Cs<sub>5</sub>H<sub>4</sub>Br (space group C2/m) / BEEF-vdW / computed bandgap energy 3.06 eV
AcCuF<sub>6</sub> (space group R-3m), (11-20) surface plane, film thickness 10.7 Å / HSE12 / computed bandgap energy 3.82 eV
CdInGaSiAs4 (space group I-4) / HSE06 / computed bandgap energy 1.14 eV
In<sub>2</sub>Al<sub>3</sub>Sb<sub>5</sub> (space group Imm2) / r²SCAN / computed bandgap energy 1.05 eV
K6AsBi (space group P-6m2) / r²SCAN+D3(BJ)+SOC (remark: doubtful: the gap is so narrow that the bands may be crossed or inverted) / computed bandgap energy 0.12 eV
AuAsTe, thin film exposing the (010) face, approximately 8 Å thick, indexed in the ordered unit cell, with P on the outermost As sites / HSE06 / computed bandgap energy 0.00 eV
TlHBr<sub>2</sub> (space group I4/mcm), (100) surface plane, film thickness 14.7 Å / GLLB-SC / computed bandgap energy 4.96 eV
Cd2HgO3 (space group Imm2), (010) surface, 21.7 Å film / HISS+SOC / computed bandgap energy 1.17 eV
TaW<sub>2</sub>S<sub>4</sub>Se<sub>2</sub> (space group Cm), atomically thin sheet, layer count 2 / r²SCAN+D3(BJ) / computed bandgap energy 0.00 eV
ZrMoSi (space group Pnma), (100) surface, 3.5 Å film / r²SCAN / computed bandgap energy 0.00 eV
Hf<sub>3</sub>TiPt<sub>6</sub>Ni<sub>6</sub> (space group Fmm2) / r²SCAN / computed bandgap energy 0.00 eV
Hf<sub>2</sub>SSe<sub>3</sub> (space group Pmn2<sub>1</sub>) / rVV10 / computed bandgap energy 0.58 eV; vs measured: Hf2SSe3 (alloy, P-3m1): band gap 1.35 eV (300 K, optical absorption edge)
Ni<sub>2</sub>PtF<sub>8</sub>, thin film exposing the (001) face, approximately 8 Å thick, indexed in the ordered unit cell, with H on the outermost F sites / HISS / computed bandgap energy 5.96 eV
MgCd<sub>2</sub>HgTe<sub>4</sub> (space group P3m1), (11-20) surface plane, film thickness 4.6 Å / HSE06 / computed bandgap energy 2.94 eV
Ta<sub>4</sub>CN<sub>3</sub> (space group P-6m2) / HSE06 / computed bandgap energy 0.00 eV
Li<sub>2</sub>MgTiO<sub>4</sub> (space group I-4m2), (100) surface plane, film thickness 8.1 Å / HSEsol / computed bandgap energy 4.84 eV
NaSrBi (space group P-62m), (10-10) surface plane, film thickness 14.4 Å / WC / computed bandgap energy 0.42 eV
NaAcPo<sub>2</sub> (space group R-3m) / r²SCAN / computed bandgap energy 1.81 eV
L12 CrPt<sub>3</sub> (space group Pm-3m) / HSE12s / computed bandgap energy 0.00 eV
CsKCd2P2 (space group P-3m1), (11-20) surface, 6.6 Å film / HLE17 / computed bandgap energy 1.10 eV
YbPt3 (space group Pm-3m), (111) surface, 9.3 Å film / HISS / computed bandgap energy 0.00 eV
YCo2P2 (space group P4/nmm), (100) surface, 5.8 Å film / PBEsol / computed bandgap energy 0.00 eV
Nb3IrPt2 (space group P4/mmm), (110) surface, 6.0 Å film / vdW-DF-C09 / computed bandgap energy 0.00 eV
MnSnSb<sub>2</sub>O<sub>8</sub> (space group Cmmm), (010) surface plane, film thickness 6.8 Å / HSE06 (remark: not the ground state; doubtful) / computed bandgap energy 1.09 eV
Cs2OsO2Cl4 (space group I4/mmm), (100) surface, 14.4 Å film / HISS / computed bandgap energy 4.01 eV
Hf<sub>2</sub>MnRh (space group Fm-3m), (110) surface plane, film thickness 11.2 Å / EV93 / computed bandgap energy 0.00 eV
ScPtAgIn, thin film exposing the (110) face, roughly 12 Å in thickness, outermost Ag sites occupied by Li / PBEsol / computed bandgap energy 0.00 eV
In<sub>2</sub>SnSe (space group I-42d), (110) surface plane, film thickness 9.0 Å / GW (G₀W₀@PBEsol) / computed bandgap energy 1.22 eV
ZnGeWO<sub>6</sub> (space group P-31c) / mTASK / computed bandgap energy 3.28 eV
CaZnIn<sub>4</sub>, thin film exposing the (110) face, around 13 Å in thickness, indices relative to the ordered structure's axes / r²SCAN / computed bandgap energy 0.00 eV
L12 YbAl<sub>3</sub>, (111) surface plane, film thickness 9.7 Å / r²SCAN+D3(BJ)+SOC / computed bandgap energy 0.00 eV; vs measured: bulk YbAl3 (Pm-3m): band gap 0 eV (a metal, no gap)
Ni<sub>6</sub>SnTe<sub>2</sub> (space group I4mm), (100) surface plane, film thickness 3.7 Å / HSE06 / computed bandgap energy 0.00 eV